Simulation summary

[r2SCAN+U] Li2Ni2(SO4)3 (Cc): largest atomic moment = 1.73 μB, magnetisation = 0.00 T, lead of parallel spins over the best other order = -4.7 meV per magnetic atom
[r2SCAN] Na-Fe-Pt compound NaFe4Pt2 (P42/mnm): largest atomic moment = 3.11 μB, magnetisation = 1.36 T, size of the spin polarisation at Fermi level = 45 %, lead of parallel spins over the best other order = 32 meV per magnetic atom
[r2SCAN] CaCe3Co4Si4 (calcium cerium cobalt silicide) (P4mm): largest atomic moment = 0.88 μB, magnetisation = 0.01 T, size of the spin polarisation at Fermi level = 37 %
[r2SCAN+rVV10] K-Yb compound K2Yb7 (P-3m1): largest atomic moment = 0.03 μB, magnetisation = 0.02 T, size of the spin polarisation at Fermi level = 20 %
[r2SCAN] NbMn6Ge6 (niobium manganese germanide) (P6/mmm) (remark: the magnetic order is undecided): largest atomic moment = 2.42 μB, magnetisation = 0.00 T, size of the spin polarisation at Fermi level = 0.00 %, lead of parallel spins over the best other order = -1.9 meV per magnetic atom
[HSE06] MnGaO3 (manganese gallium oxide) (P-1): largest atomic moment = 3.25 μB, magnetisation = 0.00 T, lead of parallel spins over the best other order = -20.7 meV per magnetic atom
[r2SCAN] Sc-Al compound ScAl (Cmcm) (remark: the magnetic order is undecided): largest atomic moment = 0.23 μB, magnetisation = 0.13 T, size of the spin polarisation at Fermi level = 23 %, lead of parallel spins over the best other order = 1 meV per magnetic atom
[r2SCAN] Sc3CuZn2N (Fd-3m): largest atomic moment = 0.02 μB, magnetisation = 0.02 T, size of the spin polarisation at Fermi level = 5 %
[r2SCAN] Y8Zr4Co5Al (Immm): largest atomic moment = 1.49 μB, magnetisation = 0.00 T, size of the spin polarisation at Fermi level = 5 %
[r2SCAN] CrIrAu (P4/nmm): largest atomic moment = 2.98 μB, magnetisation = 0.00 T, size of the spin polarisation at Fermi level = 0.00 %, lead of parallel spins over the best other order = -152 meV per magnetic atom
[r2SCAN+rVV10] Ba5P3 (barium phosphide) (Pnma) (remark: the magnetic order is undecided): largest atomic moment = 0.08 μB, magnetisation = 0.04 T, size of the spin polarisation at Fermi level = 53 %
[r2SCAN] Hf-Co-Pt compound Hf2CoPt5 (Amm2): largest atomic moment = 1.79 μB, magnetisation = 0.15 T, size of the spin polarisation at Fermi level = 40 %, lead of parallel spins over the best other order = 10 meV per magnetic atom
[r2SCAN] Fe(SO4)F (P4/n): largest atomic moment = 3.97 μB, magnetisation = 0.00 T, lead of parallel spins over the best other order = -90 meV per magnetic atom; vs observed: Fe(SO4)F (C2/c): ordered moment = 4.32 μB (for Fe, at 2 K, by neutron diffraction)
[r2SCAN] Mn-Pt compound MnPt4 (P2/m): largest atomic moment = 4.10 μB, magnetisation = 0.00 T, size of the spin polarisation at Fermi level = 0.00 %, lead of parallel spins over the best other order = -107 meV per magnetic atom
[r2SCAN+U] Ni4SiO6 (Pmma): largest atomic moment = 1.70 μB, magnetisation = 0.00 T, lead of parallel spins over the best other order = -77 meV per magnetic atom
[r2SCAN] V-Pd-In compound V5Pd51In8 (I4mm) (remark: the magnetic order is undecided): largest atomic moment = 1.82 μB, magnetisation = 0.02 T, size of the spin polarisation at Fermi level = 0.00 %, lead of parallel spins over the best other order = -16.1 meV per magnetic atom
[r2SCAN] KCu3Rh6O12 (potassium copper rhodium oxide) (P-62m) (remark: the magnetic order is undecided): largest atomic moment = 0.16 μB, magnetisation = 0.00 T, size of the spin polarisation at Fermi level = 0.00 %, lead of parallel spins over the best other order = 0.0 meV per magnetic atom
[HSE06] Sr16Co7PdMo8O48 (P-1) (remark: the magnetic order is undecided): largest atomic moment = 2.63 μB, magnetisation = 0.04 T
[r2SCAN] CsRu3O6 (cesium ruthenium oxide) (P21/m) (remark: the magnetic order is undecided): largest atomic moment = 1.04 μB, magnetisation = 0.00 T, size of the spin polarisation at Fermi level = 0.00 %, lead of parallel spins over the best other order = -2 meV per magnetic atom
[r2SCAN] SrRu2O6 (strontium ruthenium oxide) (P-31m): largest atomic moment = 1.41 μB, magnetisation = 0.00 T, lead of parallel spins over the best other order = -207 meV per magnetic atom; vs observed: ordered moment = 1.471 μB (for Ru, 20 K, neutron powder diffraction)
[r2SCAN] ZrMnP (zirconium manganese phosphide) (Pnma) (remark: the magnetic order is undecided): largest atomic moment = 2.49 μB, magnetisation = 0.55 T, size of the spin polarisation at Fermi level = 29 %, lead of parallel spins over the best other order = 3 meV per magnetic atom; vs observed: net moment = 0.633 μB/atom (at 50 K, by magnetometry, on a single crystal)
[r2SCAN] RbTl3Ca8CoTa9NbSbO39 (P1) (remark: the magnetic order is undecided): largest atomic moment = 2.75 μB, magnetisation = 0.05 T, lead of parallel spins over the best other order = 0.0 meV per magnetic atom
[r2SCAN] V-Al compound VAl (P4/mmm): largest atomic moment = 1.74 μB, magnetisation = 0.00 T, size of the spin polarisation at Fermi level = 0.00 %, lead of parallel spins over the best other order = -45 meV per magnetic atom
[HSE06] V3(PO4)2 (vanadium(II) phosphate) (Cmce) (remark: the magnetic order is undecided): largest atomic moment = 2.19 μB, magnetisation = 0.00 T, lead of parallel spins over the best other order = -216 meV per magnetic atom
[r2SCAN+rVV10] FeW17S36 (iron tungsten sulfide) (Amm2) (remark: the magnetic order is undecided): largest atomic moment = 2.30 μB, magnetisation = 0.02 T, size of the spin polarisation at Fermi level = 100 %, lead of parallel spins over the best other order = 0.0 meV per magnetic atom
[r2SCAN] tetragonal Ba2YCu3O6: largest atomic moment = 0.50 μB, magnetisation = 0.00 T, lead of parallel spins over the best other order = -63 meV per magnetic atom; vs observed: ordered moment = 0.64 μB (for Cu, low temperature, neutron diffraction)
[r2SCAN+U] LiMg2NiO4 (lithium magnesium nickel oxide) (C2/m): largest atomic moment = 1.00 μB
[r2SCAN] La2Si (lanthanum silicide) (Pnma): largest atomic moment = 0.38 μB, magnetisation = 0.23 T, size of the spin polarisation at Fermi level = 31 %, lead of parallel spins over the best other order = 21 meV per magnetic atom
[r2SCAN+rVV10] Mn-Pd compound Mn3Pd2 (Cmcm): largest atomic moment = 4.04 μB, magnetisation = 0.00 T, size of the spin polarisation at Fermi level = 0.00 %, lead of parallel spins over the best other order = -196 meV per magnetic atom
[r2SCAN] RhPd4ZnI (P4/mmm): largest atomic moment = 0.49 μB, magnetisation = 0.00 T, size of the spin polarisation at Fermi level = 0.00 %, lead of parallel spins over the best other order = -6.5 meV per magnetic atom
[r2SCAN+U] Ca2Co3O8 (P-1) (remark: the magnetic order is undecided): largest atomic moment = 0.91 μB, magnetisation = 0.08 T, lead of parallel spins over the best other order = -4 meV per magnetic atom
[r2SCAN] Cu21Mn3Si3O12(PO4)5 (P1): largest atomic moment = 4.00 μB, magnetisation = 0.00 T, lead of parallel spins over the best other order = -3 meV per magnetic atom